Simulation summary

DFT-PBEsol gives yttrium molybdenum oxide (Y6MoO12) (R-3) (-1.5% uniaxial strain along [11-20]) an atomic volume of 13.2 A^3/atom.

hybrid DFT (HSE06) gives In3Ga3Sb2P4 (Cm) a calculated energy gap of 0.73 eV.

vdW-DF-cx predicts that the La-Cd-In compound La6Cd3In (Pmm2) has an atomic volume of 30.6 A^3/atom.

Experiment gives GaAl2N3 (alloy, P63mc) a band gap of 4.87 eV (film, optical transmittance and reflectance). r2SCAN0 gives gallium aluminum nitride (GaAl2N3) (P3m1) (-2% uniaxial strain along [0001]) a calculated E_g (direct) of 5.586 eV.

DFT-PBEsol predicts that MoN2 (P6422) (remark: doubtful: two programs disagree under PBEsol) has a ΔH_f of -0.05 eV atom⁻¹.

PET-OMat-S+D3(BJ) (machine-learned potential) predicts that barium strontium magnesium nitride (BaSr2Mg6N6) (P-31m) has an atomic volume of 14.8 A^3/atom.

PET-OMat-S (machine-learned potential) gives lithium barium calcium arsenide (Li2BaCaAs2) (P-3m1) (remark: without LO-TO splitting) an ω_max(Γ) of 374 cm^-1.

PET-OMAD-S (machine-learned potential) gives Ru3Cu (Pmmm) an atomic volume of 12.9 A^3/atom.

DFT-PBEsol gives the Ti-Zn-In compound Ti3Zn2In (P4/mmm) a lowest zone-centre optic mode frequency (negative when imaginary) of 87.21 cm^-1.

TM predicts that YAgGe2S4 (P2/m) has an atomic volume of 20.2 A^3/atom.

hybrid DFT (HSE06) predicts that In4AlN2As3 (R3m) (on the lattice of Ga4AlN2As3) has a calculated energy gap of 0.00 eV.

PBEsol+D3(BJ) predicts that RbMg4P2As (P4/mmm) has an electron effective mass of 0.33 m0.

DFT (r2SCAN) predicts that the Mg-Sc-Fe compound Mg3Sc2Fe (P4/mmm) has a mean density of states in a window of roughly ±0.2 eV centred on E_F of 0.405 states/eV per atom.

DFT (LDA) predicts that FeIr3 (Fmmm) has a mean density of states in a window of roughly ±0.4 eV centred on E_F of 1.202 states/eV per atom, a spin polarization near the Fermi level of 1.00 % and a maximum spin magnetic moment on a single atom of 1.560 μ_B.

DFT (LDA) gives iridium silicide (Ir3Si) (I4/mcm) a mean density of states in a window of roughly ±0.2 eV centred on E_F of 0.549 states/eV per atom.

LDA+SOC predicts that the Sr-Li-Cu compound SrLiCu2 (R-3m) has an average band velocity magnitude at E_F of 5.809 10⁵ m/s.

DFT-PBEsol gives SrMg2Sb2 (I4/mmm) (remark: doubtful: the gap is so narrow that the bands may be crossed or inverted) a calculated E_g (direct) of 0.700 eV.

DFT-PBEsol gives Mg3Ta2NbPt6 (Cmmm) a polycrystalline longitudinal sound velocity of 4.580 km s⁻¹, a speed of sound (shear waves, polycrystal) of 2.605 km s⁻¹ and an elastic-constant Debye temperature T_D of 344.6 K.

SCAN gives Sr4ZnAl (P4/mmm) (remark: doubtful: it includes the strain energy of another functional's geometry) a ΔH_f of -0.13 eV atom⁻¹.

Measurements on unstrained BaTiO3 (tetragonal, P4mm) find a smallest direct gap of 3.05 eV (single crystal, 298 K, from k^2 extrapolation, optical absorption edge). HLE17 predicts that orthorhombic BaTiO3 (+1.12% shear strain between [100] and [001]) has a calculated E_g (direct) of 2.920 eV.

hybrid DFT (HSE06) gives InAlPSb (R3m) (on the lattice of InGaPSb) a calculated E_g (direct) of 0.217 eV.

When unstrained RuAl (Pm-3m) is measured, the volume is 13.39 Å³/atom (diffraction). DFT-PBEsol gives B2 RuAl (Pm-3m) (-0.75% biaxial strain in the (110) plane) an atomic volume of 13.0 A^3/atom.

LAK gives Pb4CdS3Se2 (R3m) a harmonic average of the effective mass of holes over crystal directions of 0.271 m0.

PET-OMat-S (machine-learned potential) predicts that the Cd-Co compound Cd4Co (I4/m) (+0.75% biaxial strain in the (001) plane) has a strain energy per atom of 0.292 meV per atom and an average in-plane stress (σ_xx + σ_yy)/2 (tensile > 0) of 0.305 GPa.